Simulation summary

According to RPBE, YAlO3 (R-3c) has a volume of 10.7 Å³ per atom. In the lab, YAlO3 (P63/mmc) shows a volume of 12.34 Å³/atom (diffraction).
At the SevenNet-l3i5 (machine-learned potential) level, SnGeO4 (Cmmm) shows a volume of 11.2 Å³ per atom.
According to MEAM (force field), α-Zr (P63/mmc) has a volume of 23.2 Å³ per atom. In experiments on it, the volume is 23.28 Å³/atom (diffraction).
According to MACE-MPA-0 (machine-learned potential), MnPdTe2 (P-3m1) has a volume of 22.8 Å³ per atom.
At the DFT (PBE) level, Co2NiRuSi8 (P4/mmm) shows a volume of 13.5 Å³ per atom.
According to DFT (PBE), Na4OBr2 (I4/mmm) has a volume of 22.6 Å³ per atom. Experiment gives it a volume of 21.77 Å³/atom (diffraction).
At the MACE-MPA-0 (machine-learned potential) level, Pt4Si3Ge (Pm) shows a volume of 15.6 Å³ per atom.
According to EAM (force field), AgCuAl (C2/m) (remark: doubtful: it relaxed to a cell whose proportions differ from the given one's by over 8%) has a volume of 15.4 Å³ per atom.
According to PET-OMAD-S+D3(BJ) (machine-learned potential), InAl2SbAs2 (Imm2) has a volume of 25.7 Å³ per atom.
According to PET-OMAD-S (machine-learned potential), BaSrTi2O6 (R3m) has a volume of 12.3 Å³ per atom.
At the DFT (PBEsol) level, double perovskite Ca3WO6 shows a volume of 12.8 Å³ per atom. Measurements on it find a volume of 12.91 Å³/atom (diffraction).
According to PET-OMat-S (machine-learned potential), D03 Fe3Al has a volume of 11.7 Å³ per atom.
According to SevenNet-0 (machine-learned potential), Li2BiNbO6 (C2/m) has a volume of 13.3 Å³ per atom.
At the MACE-MPA-0 (machine-learned potential) level, Si2GeSn (R3m) shows a volume of 24.7 Å³ per atom.
At the DFT (PBEsol) level, zinc-blende GaP (F-43m) shows a volume of 20.6 Å³ per atom. As measured, it has a volume of 20.24 Å³/atom (diffraction).
According to DFT (PBE), 4H-SrMnO3 (P63/mmc) (remark: not the ground state) has a volume of 12.1 Å³ per atom. Measurements on it find a volume of 11.64 Å³/atom (diffraction).
According to PET-OMat-S (machine-learned potential), InGaTe5 (I-4) has a volume of 35.7 Å³ per atom.
According to DFT (PBEsol), Hf2ZrCN2 (Imm2) has a volume of 11.8 Å³ per atom.
According to MACE-MPA-0 (machine-learned potential), Sr3CrN3 (P63/m) has a volume of 19.9 Å³ per atom.
At the PET-MAD-S 1.6 (machine-learned potential) level, SiGe (Cmc21) shows a volume of 21.4 Å³ per atom.
According to DFT (LDA), Ge7C (P-43m) has a volume of 18.9 Å³ per atom.
At the PET-OMAD-S (machine-learned potential) level, Na3AsS2Se2 (P21) shows a volume of 22.9 Å³ per atom.
At the DFT (LDA) level, LaScNb2O8 (C2) shows a volume of 11.8 Å³ per atom.
According to PET-OMat-S (machine-learned potential), V3NbO10 (Amm2) has a volume of 15.5 Å³ per atom.
At the DFT (PBEsol) level, RbAsO2 (Pbcm) shows a volume of 19.7 Å³ per atom. As measured, it has a volume of 19.13 Å³/atom (diffraction).
According to PET-MAD-S 1.6 (machine-learned potential), corundum-type In2O3 (R-3c) has a volume of 12.7 Å³ per atom. In experiments on it, the volume is 12.61 Å³/atom (diffraction).
At the DFT (LDA) level, 2H-WTe2 (P63/mmc) shows a volume of 24.4 Å³ per atom.
According to DFT (r2SCAN), rock-salt YbSe (Fm-3m) has a volume of 24.7 Å³ per atom. When YbSe (Fm-3m) is measured, the volume is 26.09 Å³/atom (diffraction).
At the r2SCAN+D3(BJ) level, Ta2W2SSe7 (Pm) shows a volume of 21.0 Å³ per atom.
At the DFT (LDA) level, galena (PbS) shows a volume of 24.8 Å³ per atom. In experiments on it, the volume is 25.98 Å³/atom (200 K, diffraction).
At the DFT (PBEsol) level, Tl3AsSe2S (Cm) shows a volume of 27.1 Å³ per atom.
At the PET-MAD-S 1.6 (machine-learned potential) level, WMoSi4 (C2/m) shows a volume of 13.3 Å³ per atom.